Relaxed structures from a DFT study of K on Be's site in BeO (P63mc)

They can include metastable forms and reference structures, such as a clean host or a free molecule. Learned potentials proposed many of the starting structures, and made any amorphous part.

A periodic cell (Be51KO52, charge -1), relaxed in r2SCAN with forces of up to 0.13 eV/Å left:
104
Lattice="6.7271 6.991 0 -2.6908 9.3213 0 4.0363 2.3303 8.741" pbc="T T T"
Be 2.753 10.879 0
K 0.019 1.55 0.071
O 1.334 3.873 1.643
O -0.001 6.207 1.641
O 2.699 6.219 1.646
O 5.371 6.229 1.646
O 1.337 8.547 1.64
O 4.048 8.543 1.64
O -1.348 8.562 1.636
O -0.013 10.861 1.645
O 5.397 10.875 1.642
O 4.026 3.868 1.65
O 2.71 10.879 1.653
O 4.024 13.221 1.651
Be 2.677 3.094 2.181
Be 1.347 5.437 2.166
Be 4.034 5.428 2.182
Be -0.005 7.766 2.171
Be 2.691 7.776 2.17
O 6.724 8.546 2.231
Be 1.35 10.097 2.168
Be 4.057 10.093 2.175
Be 2.686 12.432 2.187
Be 5.379 12.432 2.172
Be 4.032 14.782 2.168
Be 5.35 7.757 2.305
Be -1.324 10.08 2.306
Be 6.724 10.13 2.306
O 2.685 3.1 3.842
O 4.029 5.416 3.837
O 1.35 5.45 3.807
O 0.002 7.755 3.823
O 2.678 7.779 3.817
O 1.36 10.092 3.807
O 4.051 10.092 3.826
O 2.686 12.429 3.836
O 5.377 12.44 3.817
O 4.039 14.772 3.812
O 5.297 7.726 3.928
O 8.147 7.714 3.927
O 6.72 10.193 3.929
Be 2.683 6.226 4.342
Be 6.726 8.548 4.28
Be 2.698 10.859 4.342
Be 4.043 13.221 4.34
Be 1.349 3.916 4.384
Be 4.029 3.875 4.407
Be 5.377 6.196 4.383
Be 1.338 8.544 4.358
Be 4.009 8.543 4.402
Be 0.026 10.859 4.383
Be 5.365 10.903 4.401
Be 6.731 13.202 4.358
Be 5.393 15.509 4.398
O 2.665 6.245 5.961
O 5.421 6.215 5.991
O 1.333 8.548 6.006
O 4.025 8.541 6.037
O 6.736 8.556 5.998
O 2.688 10.832 5.962
O 5.356 10.889 6.035
O 8.056 10.912 5.993
O 4.073 13.22 5.959
O 6.736 13.208 6.006
O 5.385 15.509 6.032
O 6.738 17.837 5.99
O 4.039 3.883 6.083
Be 4.036 5.527 6.523
Be 5.401 7.776 6.543
Be 8.065 7.756 6.54
Be 1.343 10.105 6.541
Be 6.719 10.103 6.542
Be 9.346 10.058 6.533
Be 2.773 12.38 6.508
Be 8.088 12.439 6.541
Be 4.034 14.741 6.547
Be 2.676 7.781 6.56
Be 4.029 10.091 6.567
Be 5.395 12.437 6.56
Be 6.729 14.754 6.556
O 4.032 5.902 8.032
O 9.02 9.871 8.042
O 3.105 12.19 8.017
O 6.699 5.392 8.198
O 8.024 7.668 8.2
O 5.441 7.83 8.199
O 2.624 7.86 8.207
O 4.064 10.015 8.208
O 6.646 10.114 8.197
O 5.498 12.44 8.209
O 8.121 12.431 8.195
O 6.729 14.76 8.208
O 8.055 17.133 8.196
Be 5.388 6.294 8.701
Be 4.049 8.517 8.724
Be 9.327 8.499 8.707
Be 6.744 8.568 8.722
Be 2.761 10.828 8.702
Be 7.999 10.845 8.702
Be 5.357 10.875 8.723
Be 4.122 13.15 8.707
Be 9.422 13.304 8.709
Be 5.351 15.486 8.735
Be 8.042 15.588 8.74

A periodic cell (Be51KO52, charge +1, atomic moments summing to 1.8 μB), relaxed in r2SCAN with forces of up to 0.21 eV/Å left:
104
Lattice="6.7271 6.991 0 -2.6908 9.3213 0 4.0363 2.3303 8.741" pbc="T T T"
Be 1.408 3.979 0
K 0.038 1.644 0.059
O 1.332 3.866 1.643
O 4.027 3.866 1.648
O -0.004 6.209 1.639
O 2.696 6.211 1.646
O 5.376 6.223 1.645
O 1.342 8.545 1.639
O 4.055 8.541 1.637
O -1.352 8.558 1.637
O -0.018 10.86 1.642
O 2.705 10.874 1.643
O 5.4 10.868 1.638
O 4.025 13.213 1.643
Be 2.692 3.096 2.191
Be 1.344 5.447 2.178
Be 4.029 5.42 2.186
Be 0.004 7.761 2.179
Be 2.684 7.769 2.175
O 6.725 8.537 2.177
Be 1.358 10.091 2.176
Be 4.043 10.095 2.182
Be 2.688 12.426 2.188
Be 5.377 12.441 2.182
Be 4.033 14.762 2.18
Be 5.312 7.725 2.292
Be -1.283 10.05 2.296
Be 6.724 10.173 2.308
O 2.689 3.103 3.845
O 1.348 5.441 3.81
O 4.035 5.423 3.84
O -0.002 7.76 3.821
O 2.685 7.777 3.814
O 1.348 10.095 3.809
O 4.048 10.094 3.822
O 2.683 12.429 3.84
O 5.379 12.43 3.819
O 4.04 14.765 3.817
O 5.343 7.747 3.905
O 8.104 7.74 3.908
O 6.725 10.14 3.913
Be 2.68 6.228 4.338
Be 2.692 10.859 4.34
Be 4.043 13.211 4.343
Be 1.355 3.91 4.381
Be 4.035 3.878 4.388
Be 5.388 6.194 4.371
Be 1.336 8.545 4.354
Be 4.011 8.55 4.386
Be 6.728 8.544 4.399
Be 0.023 10.865 4.378
Be 5.361 10.895 4.393
Be 6.73 13.203 4.357
Be 5.388 15.505 4.392
O 2.667 6.245 5.97
O 5.413 6.224 5.991
O 4.028 8.538 6.019
O 9.419 8.518 5.994
O 1.329 8.552 6.002
O 6.738 8.553 6.034
O 2.689 10.837 5.969
O 5.364 10.882 6.025
O 8.057 10.898 5.998
O 4.067 13.211 5.974
O 6.738 13.21 6.006
O 5.379 15.513 6.027
O 4.039 3.89 6.111
Be 2.621 3.063 6.507
Be 4.032 5.537 6.458
Be 8.067 7.743 6.548
Be 2.667 7.797 6.532
Be 5.393 7.786 6.531
Be 1.34 10.098 6.533
Be 4.037 10.084 6.542
Be 6.714 10.107 6.542
Be 2.77 12.376 6.472
Be 5.407 12.432 6.538
Be 8.078 12.439 6.529
Be 4.038 14.742 6.536
Be 6.728 14.756 6.548
O 4.037 5.953 8.039
O 3.079 12.182 8.041
O 9.055 9.88 8.064
O 6.689 5.388 8.201
O 8.02 7.683 8.206
O 5.401 7.821 8.194
O 2.644 7.856 8.195
O 4.07 10.051 8.195
O 6.675 10.091 8.198
O 5.474 12.423 8.198
O 8.125 12.425 8.196
O 6.726 14.754 8.207
O 8.055 17.127 8.2
Be 4.037 8.549 8.736
Be 9.338 8.473 8.725
Be 6.739 8.553 8.738
Be 2.739 10.792 8.729
Be 5.377 10.87 8.734
Be 7.997 10.861 8.726
Be 4.143 13.161 8.729
Be 6.773 13.21 8.737
Be 9.368 13.333 8.736
Be 5.363 15.488 8.738
Be 8.035 15.575 8.738

A periodic cell (Be51KO52, charge +3, atomic moments summing to 1.8 μB), relaxed in r2SCAN with forces of up to 0.63 eV/Å left:
104
Lattice="6.7271 6.991 0 -2.6908 9.3213 0 4.0363 2.3303 8.741" pbc="T T T"
Be 0.027 6.143 0.018
Be 2.643 6.195 0.002
Be 1.251 8.542 0.022
Be 3.738 8.485 0.031
Be 2.594 10.863 0
Be 0.111 10.997 0.024
Be 4.032 13.242 0.002
Be 5.377 6.12 0.069
Be -1.362 8.244 0.128
Be 1.505 13.213 0.065
K 5.985 9.043 0.177
Be 4.875 11.157 0.201
O 1.336 3.837 1.611
O 2.686 6.192 1.644
O -1.335 8.546 1.647
O 0.009 10.869 1.644
O 2.688 10.87 1.647
O 4.058 13.21 1.644
O 4.073 3.89 1.684
O 0.013 6.198 1.653
O 5.39 6.219 1.668
O 1.338 8.537 1.661
O 4.01 8.514 1.657
O 5.352 10.879 1.676
O 6.755 8.508 2.121
Be 2.704 3.092 2.192
Be 1.354 5.428 2.19
Be 4.022 5.425 2.206
Be 0.035 7.745 2.22
Be 2.656 7.735 2.22
Be -1.259 10.057 2.246
Be 1.356 10.084 2.201
Be 2.711 12.423 2.211
Be 5.4 12.463 2.237
Be 4.042 14.754 2.215
Be 5.303 7.703 2.302
Be 3.988 10.074 2.25
Be 6.76 10.175 2.329
O 2.672 3.091 3.811
O 1.363 5.432 3.833
O 4.046 5.431 3.839
O 0.02 7.755 3.84
O 1.366 10.089 3.834
O 2.708 12.419 3.834
O 5.396 12.43 3.844
O 4.064 14.759 3.812
O 8.102 7.743 3.875
O 2.697 7.751 3.856
O 5.368 7.774 3.889
O 4.029 10.09 3.858
O 6.722 10.137 3.903
Be 4.024 3.849 4.296
Be 5.423 6.202 4.324
Be 0.029 10.854 4.346
Be 4.057 13.215 4.35
Be 1.349 3.905 4.38
Be 2.7 6.205 4.371
Be 1.357 8.538 4.382
Be 6.743 8.55 4.405
Be 4.011 8.552 4.414
Be 2.691 10.876 4.378
Be 5.357 10.893 4.404
Be 6.744 13.201 4.381
Be 5.411 15.508 4.38
O 3.982 3.824 5.933
O 5.455 6.268 5.912
O 1.381 8.538 6.033
O 4.035 8.549 6.05
O 6.74 8.552 6.03
O 5.348 10.887 6.031
O 8.04 10.883 6.008
O 4.058 13.241 5.975
O 6.742 13.206 6.029
O 5.43 15.532 6.01
O 6.736 17.82 5.968
O 2.743 6.173 6.076
O 2.69 10.909 6.056
Be 4.147 5.381 6.285
Be 2.617 3.037 6.381
Be 2.694 12.48 6.411
Be 5.391 7.771 6.519
Be 8.084 7.75 6.509
Be 1.356 10.099 6.522
Be 6.675 10.1 6.529
Be 5.372 12.437 6.534
Be 8.068 12.421 6.535
Be 4.108 14.784 6.538
Be 6.765 14.757 6.545
Be 2.713 7.746 6.552
Be 4.018 10.105 6.558
O 4.92 5.094 7.751
O 8.967 9.768 8.039
O 2.676 13.03 8.038
O 5.377 7.693 8.19
O 2.688 7.752 8.23
O 8.067 7.779 8.191
O 3.98 10.083 8.223
O 6.562 10.062 8.2
O 5.327 12.415 8.204
O 7.986 12.403 8.23
O 6.813 14.749 8.224
O 4.323 14.835 8.242
O 8.065 17.117 8.217
Be 5.662 6.212 8.733

A periodic cell (Be51KO52, atomic moments summing to 0.9 μB), relaxed in r2SCAN with forces of up to 0.16 eV/Å left:
104
Lattice="6.7271 6.991 0 -2.6908 9.3213 0 4.0363 2.3303 8.741" pbc="T T T"
K 0.014 1.536 0.082
O 1.335 3.876 1.647
O 4.027 3.868 1.648
O -0.002 6.213 1.639
O 2.699 6.218 1.647
O 5.373 6.232 1.645
O 1.342 8.547 1.638
O 4.053 8.542 1.638
O -1.347 8.565 1.635
O -0.012 10.861 1.643
O 2.709 10.878 1.648
O 5.398 10.877 1.643
O 4.025 13.223 1.647
Be 2.683 3.098 2.184
Be 1.346 5.445 2.172
Be 4.03 5.425 2.184
Be 0.002 7.766 2.176
Be 2.687 7.772 2.175
O 6.727 8.556 2.208
Be 1.356 10.094 2.172
Be 4.054 10.096 2.178
Be 2.687 12.432 2.186
Be 5.379 12.441 2.176
Be 4.034 14.777 2.172
Be 5.334 7.747 2.303
Be -1.302 10.071 2.301
Be 6.725 10.159 2.305
O 2.687 3.102 3.843
O 1.348 5.447 3.81
O 4.034 5.425 3.838
O -0.001 7.761 3.824
O 2.684 7.779 3.818
O 1.352 10.094 3.808
O 4.049 10.094 3.824
O 2.687 12.429 3.837
O 5.38 12.435 3.818
O 4.039 14.77 3.813
O 5.326 7.742 3.917
O 8.12 7.732 3.915
O 6.723 10.165 3.921
Be 2.682 6.227 4.344
Be 2.695 10.859 4.34
Be 4.045 13.217 4.34
Be 1.35 3.914 4.381
Be 4.033 3.88 4.389
Be 5.383 6.198 4.381
Be 1.339 8.544 4.357
Be 4.013 8.547 4.396
Be 6.727 8.55 4.362
Be 0.023 10.863 4.378
Be 5.365 10.899 4.396
Be 6.731 13.205 4.357
Be 5.389 15.51 4.394
O 2.668 6.241 5.968
O 5.415 6.217 5.992
O 1.333 8.55 6.006
O 4.028 8.541 6.029
O 9.422 8.514 5.989
O 6.735 8.554 6.025
O 2.69 10.835 5.963
O 5.359 10.887 6.029
O 8.054 10.904 5.993
O 4.069 13.216 5.962
O 6.737 13.208 6.006
O 5.381 15.51 6.028
O 4.037 3.882 6.086
Be 2.62 3.066 6.505
Be 4.035 5.526 6.512
Be 8.064 7.746 6.542
Be 2.675 7.785 6.549
Be 5.393 7.775 6.547
Be 1.343 10.102 6.533
Be 6.713 10.106 6.542
Be 2.771 12.38 6.488
Be 5.4 12.435 6.548
Be 8.084 12.439 6.535
Be 4.034 14.741 6.543
Be 4.034 10.087 6.556
Be 6.729 14.755 6.55
O 4.034 5.895 8.046
O 9.021 9.866 8.037
O 3.09 12.193 8.021
O 6.699 5.394 8.201
O 8.023 7.679 8.201
O 5.426 7.822 8.202
O 2.633 7.856 8.202
O 4.068 10.032 8.204
O 6.665 10.101 8.198
O 5.483 12.432 8.204
O 8.119 12.428 8.197
O 6.727 14.758 8.205
O 8.056 17.132 8.196
Be 5.4 6.295 8.715
Be 4.046 8.53 8.727
Be 9.331 8.479 8.715
Be 6.735 8.556 8.731
Be 2.754 10.814 8.71
Be 5.369 10.872 8.727
Be 7.995 10.857 8.714
Be 4.127 13.16 8.714
Be 6.779 13.211 8.739
Be 9.41 13.311 8.717
Be 5.357 15.489 8.735
Be 8.042 15.578 8.737

A periodic cell (Be51KO52, charge +2, atomic moments summing to 0.9 μB), relaxed in r2SCAN with forces of up to 0.35 eV/Å left:
104
Lattice="6.7271 6.991 0 -2.6908 9.3213 0 4.0363 2.3303 8.741" pbc="T T T"
K 0.076 1.56 0.029
Be 1.397 3.983 0.001
Be -0.004 6.2 0
Be -1.332 8.4 0.029
Be 1.349 8.549 0.001
Be 0.162 10.877 0.019
Be 2.748 10.89 0.002
Be 1.332 13.165 0.003
Be 3.993 13.23 0.002
O 1.331 3.874 1.645
O -0.006 6.221 1.635
O 2.694 6.216 1.645
O 5.365 6.227 1.648
O 1.34 8.546 1.637
O 4.05 8.541 1.639
O -1.359 8.561 1.641
O -0.02 10.86 1.643
O 2.704 10.874 1.647
O 5.401 10.875 1.638
O 4.021 13.22 1.648
O 4.02 3.865 1.652
Be 2.687 3.106 2.2
Be 4.015 5.415 2.191
Be 1.347 5.459 2.181
Be 0.011 7.76 2.191
Be 2.677 7.766 2.184
O 6.718 8.542 2.159
Be 1.369 10.087 2.184
Be 4.045 10.098 2.181
Be 2.684 12.428 2.187
Be 5.373 12.451 2.18
Be 4.018 14.76 2.19
Be 5.268 7.706 2.292
Be -1.247 10.033 2.312
Be 6.723 10.224 2.301
O 2.693 3.107 3.849
O 1.344 5.443 3.81
O 4.036 5.428 3.844
O -0.002 7.765 3.823
O 2.688 7.777 3.818
O 1.344 10.093 3.81
O 4.044 10.095 3.818
O 2.686 12.43 3.842
O 5.386 12.428 3.814
O 4.04 14.763 3.818
O 8.096 7.746 3.9
O 5.356 7.758 3.893
O 6.726 10.129 3.896
Be 2.679 6.228 4.344
Be 2.689 10.858 4.327
Be 4.052 13.209 4.331
Be 1.36 3.914 4.378
Be 4.038 3.883 4.37
Be 5.392 6.19 4.372
Be 1.338 8.544 4.361
Be 6.731 8.547 4.42
Be 4.007 8.557 4.384
Be 0.026 10.872 4.38
Be 5.356 10.894 4.383
Be 6.732 13.206 4.36
Be 5.385 15.499 4.396
O 2.675 6.241 5.976
O 5.414 6.226 5.989
O 4.034 8.546 6.019
O 9.415 8.519 5.993
O 1.332 8.553 6.009
O 6.734 8.553 6.027
O 2.689 10.842 5.964
O 5.371 10.881 6.014
O 8.057 10.895 5.994
O 4.067 13.208 5.969
O 6.738 13.205 6.008
O 5.377 15.515 6.026
O 4.051 3.881 6.125
Be 2.772 12.376 6.396
Be 4.037 5.539 6.471
Be 8.062 7.742 6.548
Be 2.671 7.794 6.53
Be 5.391 7.785 6.537
Be 1.335 10.096 6.526
Be 4.041 10.087 6.515
Be 6.716 10.105 6.541
Be 9.342 10.052 6.498
Be 5.414 12.432 6.523
Be 8.083 12.439 6.527
Be 4.038 14.745 6.532
Be 6.728 14.754 6.543
O 4.044 5.919 8.056
O 9.032 9.876 8.071
O 3.118 12.153 8.056
O 6.689 5.389 8.205
O 8.016 7.685 8.205
O 5.4 7.83 8.197
O 2.644 7.857 8.196
O 4.054 10.085 8.183
O 6.668 10.095 8.199
O 5.469 12.428 8.196
O 8.119 12.426 8.197
O 6.722 14.755 8.203
O 8.048 17.129 8.203
Be 9.324 8.46 8.735
Be 6.739 8.559 8.739
Be 7.986 10.876 8.735
Be 9.377 13.324 8.733

A periodic cell (Be51KO52, charge +2, atomic moments summing to 0.9 μB), relaxed in r2SCAN with forces of up to 0.25 eV/Å left:
104
Lattice="6.7271 6.991 0 -2.6908 9.3213 0 4.0363 2.3303 8.741" pbc="T T T"
Be 2.707 6.25 0.004
Be 1.485 8.641 0.026
Be 0.275 10.855 0.036
Be 2.8 10.911 0.001
Be 3.986 13.219 0.009
Be 0.001 5.894 0.093
Be -1.466 8.311 0.155
O 1.353 3.884 1.634
O 4.029 3.87 1.646
O 0.002 6.218 1.621
O 2.703 6.223 1.648
O 1.35 8.552 1.628
O 4.049 8.552 1.642
O -0.006 10.846 1.626
O 5.4 10.889 1.642
O 5.375 6.222 1.653
O -1.367 8.531 1.681
O 2.715 10.884 1.652
O 4.025 13.22 1.653
O 6.72 8.549 2.092
Be 2.695 3.105 2.187
Be 1.379 5.445 2.192
Be 4.031 5.43 2.191
Be 0.026 7.764 2.198
Be 2.704 7.771 2.185
Be 1.371 10.093 2.189
Be 4.058 10.099 2.177
Be 2.686 12.433 2.186
Be 5.363 12.439 2.192
Be 3.996 14.753 2.231
Be 5.325 7.745 2.264
Be -1.3 10.068 2.308
Be 6.733 10.162 2.253
O 2.7 3.104 3.834
O 1.358 5.446 3.81
O 4.04 5.429 3.842
O 0.012 7.767 3.817
O 2.695 7.785 3.821
O 1.346 10.091 3.801
O 4.062 10.098 3.818
O 2.696 12.435 3.843
O 5.397 12.441 3.811
O 4.041 14.763 3.843
O 8.106 7.749 3.899
O 5.357 7.758 3.896
O 6.744 10.131 3.878
Be 2.693 6.232 4.347
Be 2.69 10.848 4.28
Be 5.398 10.9 4.349
Be 4.067 13.217 4.332
Be 1.367 3.908 4.37
Be 4.031 3.892 4.361
Be 5.388 6.208 4.383
Be 1.348 8.544 4.361
Be 4.028 8.548 4.37
Be 6.733 8.549 4.39
Be 0.023 10.874 4.378
Be 6.75 13.212 4.356
Be 5.396 15.515 4.395
O 2.68 10.828 5.911
O 5.421 6.229 6.005
O 2.688 6.253 5.975
O 9.425 8.526 6
O 1.343 8.555 6.008
O 4.045 8.569 6.037
O 6.741 8.562 6.029
O 5.4 10.902 5.982
O 8.078 10.902 5.994
O 4.073 13.194 5.988
O 6.762 13.221 5.995
O 5.387 15.517 6.029
O 4.075 3.873 6.092
Be 2.762 12.356 6.243
Be 4.056 10.126 6.366
Be 2.637 3.075 6.527
Be 4.041 5.549 6.52
Be 2.682 7.798 6.536
Be 5.406 7.791 6.535
Be 8.069 7.753 6.547
Be 1.33 10.089 6.517
Be 6.741 10.113 6.532
Be 5.455 12.447 6.518
Be 8.103 12.447 6.531
Be 4.046 14.746 6.533
Be 6.738 14.761 6.545
O 4.041 5.869 8.085
O 9.121 9.929 8.098
O 4.037 10.464 8.073
O 3.339 11.779 8.068
O 6.699 5.346 8.202
O 8.014 7.702 8.207
O 2.656 7.877 8.211
O 5.408 7.857 8.205
O 6.689 10.114 8.192
O 8.136 12.44 8.195
O 5.567 12.468 8.196
O 6.738 14.77 8.207
O 8.029 17.106 8.207
K 4.387 3.781 8.665
Be 5.426 6.276 8.722
Be 9.314 8.502 8.738
Be 8.055 10.882 8.73
Be 9.407 13.256 8.729
Be 5.377 15.509 8.738

A periodic cell (Be111KO112, charge -1), relaxed in r2SCAN with forces of up to 0.13 eV/Å left:
224
Lattice="-1.3454 11.6517 -4.3705 -9.4179 6.991 4.3705 9.4179 -2.3303 8.741" pbc="T T T"
O -1.343 8.557 -2.72
O -2.692 10.89 -2.717
O 0.008 10.888 -2.716
O -4.022 13.195 -2.714
Be -1.343 10.119 -2.19
Be -2.713 12.414 -2.046
O 0.004 3.588 -0.707
O -1.398 5.548 -0.53
O -2.7 7.8 -0.532
O 0.002 7.798 -0.53
O -4.043 10.091 -0.529
O -1.344 10.115 -0.523
O 1.357 10.092 -0.529
O -5.39 12.424 -0.529
O -6.702 14.734 -0.533
O -2.771 12.382 -0.416
Be -1.34 3.992 -0.03
Be 0.003 6.248 -0.006
Be -2.714 6.259 0.009
Be -4.041 8.552 0.003
Be -1.345 8.562 0.001
Be 1.357 8.552 0.004
Be -5.378 10.876 0.003
Be -2.704 10.855 0.046
Be 0.018 10.854 0.045
Be -6.722 13.197 0.002
Be -4.059 13.203 0.046
Be -8.044 15.493 0.009
K 0.006 1.557 0.084
O -6.68 8.565 1.604
O -8.031 10.905 1.604
O 2.676 10.88 1.649
O -4.022 3.879 1.653
O -1.327 3.884 1.657
O 1.334 3.882 1.656
O -5.373 6.211 1.659
O -2.691 6.222 1.662
O 0.005 6.219 1.655
O 2.701 6.219 1.664
O -4.018 8.549 1.651
O -1.337 8.545 1.656
O 1.351 8.544 1.659
O 4.039 8.548 1.659
O -5.366 10.883 1.656
O -2.686 10.859 1.685
O -0.001 10.858 1.684
O -9.417 13.212 1.656
O -6.714 13.217 1.651
O -4.045 13.216 1.684
O -1.342 13.205 1.651
O -8.066 15.528 1.662
O -5.377 15.542 1.651
Be -2.669 3.098 2.182
Be 2.675 3.095 2.183
Be -4.026 5.433 2.191
Be -1.34 5.441 2.19
Be 1.35 5.438 2.189
Be 4.035 5.425 2.19
Be -5.357 7.77 2.19
Be -2.679 7.772 2.194
Be 0.006 7.769 2.19
Be 2.694 7.769 2.195
Be -6.722 10.1 2.171
Be -4.033 10.097 2.201
Be -1.344 10.091 2.208
Be 1.343 10.097 2.201
Be 4.02 10.105 2.19
Be -8.058 12.448 2.19
Be -5.38 12.431 2.2
Be -2.681 12.434 2.182
Be -0.005 12.432 2.182
Be -9.417 14.768 2.19
Be -6.716 14.765 2.193
Be -4.041 14.765 2.204
Be -8.067 17.09 2.186
Be 1.376 0.761 2.324
O 0.004 1.555 2.262
Be 0.003 3.139 2.327
O -7.654 7.528 3.662
O 6.318 9.862 3.665
O 4.056 0.779 3.841
O -2.674 3.101 3.848
O 2.683 3.096 3.85
O 5.383 3.108 3.839
O -6.658 5.336 3.839
O -4.006 5.425 3.84
O 1.353 5.447 3.845
O 4.021 5.406 3.841
O -1.341 5.451 3.846
O 5.321 7.665 3.837
O -5.256 7.763 3.84
O -2.654 7.773 3.844
O 0.007 7.769 3.842
O 2.675 7.759 3.842
O -6.737 10.09 3.828
O -4.032 10.103 3.848
O 1.317 10.097 3.849
O 3.922 10.096 3.839
O -5.376 12.428 3.847
O -2.686 12.43 3.841
O 0.002 12.429 3.841
O -8.015 12.537 3.841
O -6.705 14.787 3.844
O -4.039 14.759 3.842
O -1.349 10.098 3.854
O 1.431 0.729 3.953
O 0.004 3.202 3.957
Be 0.003 1.553 4.282
Be -7.977 6.162 4.338
Be -6.633 8.49 4.339
Be 6.64 8.494 4.338
Be 5.297 10.825 4.341
Be -8.071 10.981 4.34
Be 4.041 -0.774 4.372
Be 2.721 1.549 4.416
Be 5.39 1.557 4.372
Be -4.021 3.875 4.371
Be -1.352 3.91 4.418
Be 1.361 3.907 4.417
Be 4.029 3.868 4.375
Be -5.351 6.199 4.363
Be -2.676 6.22 4.375
Be 0.008 6.217 4.378
Be 2.691 6.211 4.375
Be 5.363 6.17 4.377
Be -3.986 8.55 4.381
Be -1.328 8.547 4.38
Be 1.342 8.545 4.378
Be 4.018 8.533 4.361
Be -5.391 10.869 4.373
Be -2.693 10.881 4.376
Be -0.01 10.88 4.376
Be 2.65 10.878 4.381
Be -6.697 13.245 4.382
Be -4.031 13.201 4.373
Be -1.342 13.204 4.37
Be -2.683 15.523 4.358
Be -5.37 15.55 4.379
O 6.688 -0.753 5.976
O 5.378 1.562 6.024
O 4.04 3.884 6.026
O 6.719 3.901 6.017
O -5.375 6.215 6.021
O -2.684 6.22 6.027
O 0.005 6.216 6.03
O 2.694 6.216 6.027
O 5.381 6.209 6.027
O -6.734 8.533 6.025
O -4.024 8.55 6.03
O -1.335 8.545 6.028
O 1.347 8.545 6.028
O 4.041 8.546 6.017
O -5.391 10.864 6.025
O -2.692 10.871 6.025
O 0 10.873 6.025
O 2.688 10.873 6.029
O -4.039 13.186 6.02
O -1.342 13.192 6.024
O 1.356 13.187 6.02
O -2.691 15.49 5.976
O 2.705 1.562 6.054
O -1.357 3.899 6.057
O 1.364 3.896 6.055
Be 6.732 0.781 6.543
Be 0.003 3.099 6.546
Be -1.341 14.757 6.541
Be 4.041 0.779 6.569
Be 2.702 3.11 6.574
Be 5.384 3.112 6.56
Be 8.062 3.128 6.561
Be -4.032 5.441 6.555
Be -1.339 5.447 6.579
Be 1.348 5.444 6.577
Be 4.04 5.435 6.56
Be 6.728 5.45 6.558
Be -5.376 7.769 6.556
Be -2.685 7.772 6.557
Be 0.006 7.765 6.569
Be 2.699 7.771 6.552
Be 5.384 7.768 6.556
Be -4.039 10.098 6.56
Be -1.344 10.101 6.557
Be 1.346 10.101 6.561
Be 4.039 10.098 6.557
Be -2.689 12.424 6.557
Be 0.005 12.425 6.56
Be 2.703 12.421 6.559
Be -4.04 14.74 6.559
O 4.038 0.78 8.215
O 6.745 0.773 8.2
O 0.004 3.098 8.193
O 2.702 3.104 8.212
O 5.38 3.112 8.213
O -4.032 5.443 8.2
O -1.338 5.445 8.225
O 1.346 5.443 8.223
O 4.042 5.431 8.203
O -2.689 7.777 8.192
O 0.004 7.767 8.218
O 2.701 7.773 8.19
O -1.344 10.107 8.2
O 1.344 10.104 8.203
O -2.687 12.423 8.207
O 0.004 12.422 8.212
O -1.342 14.772 8.198
Be 5.396 1.55 8.741
Be 2.694 1.553 8.744
Be 1.348 3.87 8.727
Be 4.037 3.882 8.749
Be -2.696 6.228 8.729
Be 2.705 6.223 8.728
Be -1.351 8.555 8.727
Be 1.36 8.552 8.727
Be -2.688 10.878 8.742
Be -0.001 10.875 8.745
Be -1.342 13.216 8.738
Be 0.005 6.218 8.791
O 1.354 3.837 10.346
O -1.378 8.576 10.345
O 0.004 6.217 10.463
Be 2.703 3.086 10.93
Be -1.425 5.391 10.898
Be 1.433 5.389 10.896
Be 0.004 7.867 10.897

A periodic cell (Be51KO52, charge -1), relaxed in HSE06 with forces of up to 0.21 eV/Å left:
104
Lattice="6.7271 6.991 0 -2.6908 9.3213 0 4.0363 2.3303 8.741" pbc="T T T"
K 0.016 1.549 0.081
O 1.332 3.874 1.644
O -0.001 6.209 1.642
O 2.697 6.218 1.647
O 5.37 6.228 1.647
O 1.34 8.547 1.642
O 4.048 8.542 1.641
O -1.347 8.563 1.639
O -0.012 10.861 1.645
O 5.399 10.876 1.643
O 4.024 13.222 1.65
O 4.025 3.868 1.651
O 2.71 10.878 1.65
Be 2.676 3.095 2.182
Be 1.346 5.437 2.169
Be 4.032 5.428 2.183
Be -0.003 7.768 2.172
Be 2.692 7.774 2.171
O 6.724 8.546 2.242
Be 1.35 10.097 2.169
Be 4.059 10.092 2.174
Be 2.686 12.431 2.185
Be 5.38 12.433 2.172
Be 4.032 14.782 2.169
Be 5.352 7.757 2.31
Be -1.324 10.081 2.314
Be 6.725 10.128 2.313
O 2.686 3.1 3.843
O 4.029 5.417 3.838
O 1.35 5.452 3.809
O 0.002 7.754 3.823
O 2.677 7.78 3.818
O 1.36 10.092 3.809
O 4.05 10.094 3.825
O 2.688 12.429 3.834
O 5.377 12.441 3.817
O 4.039 14.771 3.815
O 5.3 7.728 3.929
O 8.145 7.715 3.93
O 6.721 10.191 3.931
Be 2.683 6.228 4.344
Be 6.727 8.548 4.281
Be 2.698 10.86 4.343
Be 4.043 13.22 4.342
Be 1.347 3.916 4.383
Be 4.03 3.876 4.403
Be 5.377 6.198 4.383
Be 1.337 8.544 4.358
Be 4.01 8.543 4.399
Be 0.026 10.858 4.384
Be 5.367 10.903 4.399
Be 6.731 13.202 4.358
Be 5.394 15.51 4.398
O 2.663 6.244 5.963
O 5.42 6.216 5.989
O 1.333 8.548 6.006
O 4.026 8.542 6.032
O 6.737 8.555 6.004
O 2.688 10.833 5.962
O 5.357 10.888 6.032
O 8.055 10.909 5.99
O 4.074 13.22 5.96
O 6.737 13.21 6.005
O 5.384 15.509 6.03
O 6.737 17.835 5.99
O 4.039 3.883 6.079
Be 4.036 5.531 6.524
Be 5.401 7.777 6.542
Be 8.063 7.754 6.542
Be 1.342 10.104 6.54
Be 6.718 10.102 6.543
Be 9.342 10.055 6.533
Be 2.776 12.379 6.509
Be 8.085 12.437 6.54
Be 4.034 14.742 6.546
Be 2.677 7.782 6.556
Be 4.031 10.089 6.564
Be 5.398 12.436 6.556
Be 6.729 14.756 6.555
O 4.03 5.91 8.03
O 9.015 9.866 8.039
O 3.113 12.186 8.014
O 6.7 5.393 8.199
O 8.021 7.668 8.202
O 5.433 7.831 8.198
O 2.627 7.862 8.204
O 4.066 10.021 8.205
O 6.647 10.109 8.197
O 5.499 12.437 8.205
O 8.119 12.43 8.195
O 6.729 14.759 8.207
O 8.056 17.131 8.195
Be 5.384 6.3 8.698
Be 4.048 8.527 8.723
Be 9.323 8.498 8.703
Be 6.737 8.562 8.723
Be 2.765 10.828 8.7
Be 7.997 10.838 8.699
Be 5.364 10.872 8.724
Be 4.126 13.146 8.703
Be 6.786 13.208 8.737
Be 9.421 13.31 8.705
Be 5.352 15.487 8.734
Be 8.044 15.586 8.737
